Q: What does r²SCAN+rVV10 give for Cs$_{2}$TeI$_{6}$ in Fm-3m, No. 225?
A: The V/N is 44.3 Å³ per atom.

Experiment gives As2O5 (P212121) a volume of 12.07 Å³/atom (diffraction).
Task: estimate the BLYP result for As2O5 in P212121.
Answer: V/N 13.3 Å³ per atom

In the lab, BaRuO3 (R-3m) shows a volume of 13.78 Å³/atom (diffraction).
Task: estimate the SCAN result for 9R-BaRuO3 in R-3m.
Answer: V/N 13.8 Å³ per atom

In the lab, GdScO3 (Pnma) shows a volume of 12.47 Å³/atom (diffraction).
Q: What does r²SCAN+D4 give for GdScO3 in Pnma?
A: The V/N is 12.4 Å³ per atom.